Calculations on AgBi3S6 (P-1) with optPBE-vdW (remark: without LO-TO splitting) yield a highest Γ-point phonon frequency of 310 cm-1.

With r²SCAN, we obtain for beta-PbO2 (P42/mnm) (+1% biaxial strain in the (110) plane) (remark: without LO-TO splitting) a highest Γ-point phonon frequency of 623 cm-1. In the lab, unstrained PbO2 (P42/mnm) shows a highest zone-centre phonon of 653 cm⁻¹ (Raman).

With SevenNet-0 (machine-learned potential), we obtain for Cu5Si (Cmmm) (remark: without LO-TO splitting) a highest Γ-point phonon frequency of 253 cm-1.

Calculations on stannite-type silver zinc tin sulfide (-1% (110) biaxial strain) with HSE06 (remark: without LO-TO splitting) yield a highest Γ-point phonon frequency of 349 cm-1.

With MACE-MPA-0 (machine-learned potential), we obtain for orthorhombic ScNi$_4$Ga (Cmmm) (remark: without LO-TO splitting) a highest Γ-point phonon frequency of 321 cm-1.

With SevenNet-0 (machine-learned potential), we obtain for tetragonal Nb$_2$Tl (I4/mmm) (remark: without LO-TO splitting) a highest Γ-point phonon frequency of 157 cm-1.

With PET-OMAD-S (machine-learned potential), we obtain for hexagonal scandium monoselenide (P$\bar{6}$m2) (remark: without LO-TO splitting) a highest Γ-point phonon frequency of 257 cm-1.

Calculations on MgSnTe2 (R-3m) (at 0.5 GPa) with PET-OMAD-S (machine-learned potential) (remark: without LO-TO splitting) yield a highest Γ-point phonon frequency of 245 cm-1.

With PBEsol, we obtain for tetragonal Nb$_5$In (P4/mmm) (remark: without LO-TO splitting) a highest Γ-point phonon frequency of 224 cm-1.

With PET-OMat-S (machine-learned potential), we obtain for Te (P3121) (+4.5% shear strain between [0001] and [1-100]) (remark: without LO-TO splitting) a highest Γ-point phonon frequency of 136 cm-1. Measurements on unstrained Te (crystalline tellurium, P3121) find a highest zone-centre phonon of 142 cm⁻¹ (Raman scattering).

Calculations on SC16 aluminum arsenide with GAM (remark: without LO-TO splitting) yield a highest Γ-point phonon frequency of 339 cm-1. Measurements on AlAs (zinc blende, F-43m) find a highest zone-centre phonon of 363 cm⁻¹ (Raman).

With PBEsol, we obtain for tetragonal WRu$_2$Ga (P4/mmm) (remark: without LO-TO splitting) a highest Γ-point phonon frequency of 228 cm-1.

Calculations on BeCdGeS3O (P1) with PBEsol (remark: without LO-TO splitting) yield a highest Γ-point phonon frequency of 793 cm-1.

With PBEsol, we obtain for tetragonal V$_5$Mo$_3$ (P4/mmm) (remark: without LO-TO splitting) a highest Γ-point phonon frequency of 304 cm-1.

With PBEsol, we obtain for orthorhombic Ta$_3$Pb (Cmcm) (remark: without LO-TO splitting) a highest Γ-point phonon frequency of 186 cm-1.

With r²SCAN, we obtain for ZrIrCu (Cmcm) (at 5 GPa) (remark: without LO-TO splitting) a highest Γ-point phonon frequency of 240 cm-1.